Computed values

r²SCAN+rVV10 gives tetragonal germanium phosphide a cell volume per atom of 18 Å³/atom. Experimentally, GeP (C2/m) has a volume of 20.75 Å³/atom (90 K, diffraction).
MACE-MPA-0 (machine-learned potential) gives PtNiYB2C (Cmme, no. 67) (1:1 superlattice) a shear modulus (VRH average) of 75.23 GPa, a Hill Young's modulus EH of 198.3 GPa, a Poisson's ratio (Voigt–Reuss–Hill average) of 0.318, a polycrystalline longitudinal sound velocity of 5.678 km s⁻¹, a transverse acoustic velocity vT in polycrystalline form of 2.934 km s⁻¹ and a Debye temperature (elastic) of 428.1 K.
r²SCAN+D3(BJ)-ATM gives AuCdPd4W2 (R-3m, no. 166) (1:1 superlattice) (remark: doubtful: it includes the strain energy of another functional's geometry) an E_form of 0.0 eV per atom.
HISS gives RuCoFeGe (R-3m, no. 166) (2:2 superlattice) a mean density of states in a window of roughly ±0.4 eV centred on EF of 0.220 states/eV per atom, a spin polarization around the Fermi energy of 34.87 % and a maximum site-projected spin moment of 3.482 μ_B.
DFT (PBEsol) gives rubidium tetrachloromanganate(II) (Rb2MnCl4) (I4/mmm, no. 139) (remark: not the ground state) a maximum site-projected spin moment of 4.424 μ_B, a magnetocrystalline anisotropy per atom (positive favours an easy axis over an easy plane) of -0.004 meV/atom, a Ku of -0.024 MJ/m³ and an orbital part of the moment on the most strongly magnetic element of 0.002 μ_B. When Rb2MnCl4 (I4/mmm) is measured, the ordered moment is 4.4 μB (tetragonal, for Mn, 4.2 K).
HSE06 hybrid DFT predicts that an isolated sheet of ZnSnS2 (bilayer, 180° twist, S above a hollow site) has a mean density of states in a window of roughly ±0.2 eV centred on EF of 0.211 states/eV per atom.
r²SCAN-L predicts that RuCs2I6 (Fm-3m, no. 225) has a mean density of states in a window of roughly ±0.4 eV centred on EF of 0.673 states/eV per atom, a spin polarization around the Fermi energy of -64.95 % and a maximum site-projected spin moment of 1.353 μ_B.
DFT (PBEsol) predicts that UPt4Sn (F-43m) has an E_form of -0.5 eV per atom.
HSE06+D3 gives a sheet of Sb2SSe2 (two layers, turned 180°, Se over S) a cell parameter a of 3.955 Å, a mean distance to the closest neighbouring atom of 2.786 Å, a vertical distance between the top and bottom atoms of 16.29 Å and a vertical separation of the two layer centers of 9.669 Å.
r2SCAN meta-GGA predicts that YLaAs2Te2 (P21/m, no. 11) (2:2 superlattice) has a crystal density of 6.373 g/cm3, a mean distance to the closest neighbouring atom of 2.917 Å, a cell parameter a of 8.527 Å, a cell parameter along the b axis of 4.125 Å, a cell parameter along the c axis of 18.75 Å and a β (conventional cell) of 90.04 degrees.
HSE06 hybrid DFT predicts that 2H delafossite copper aluminum oxide (remark: doubtful) has a hole conductivity effective mass (directional harmonic mean) of 3.209 m_e. In experiments on CuAlO2 (delafossite 3R, R-3m), the hole mass is 0.9 m_e (single crystal, in the basal plane, 300 K, ARPES).
SevenNet-0 (machine-learned potential) predicts that Cu3TiHf (P21/m, no. 11) (2:2 superlattice) has an E_form of -0.1 eV per atom.
HSE06 hybrid DFT predicts that V2MoTaC2 (Pm, no. 6) has a cell volume per atom of 12 Å³/atom.
vdW-DF3-opt2 gives In4Sb (P-3m1) a calculated electronic band gap of 0.0 eV.
r²SCANh gives chalcopyrite CuAlS2 (I-42d) a calculated electronic band gap of 3.0 eV. In the lab, CuAlS2 (I-42d) shows a band gap of 3.49 eV (chalcopyrite, direct).
r2SCAN meta-GGA predicts that HgAuCsTeSe (Pmma, no. 51) (2:2 superlattice) has a cell volume per atom of 35 Å³/atom.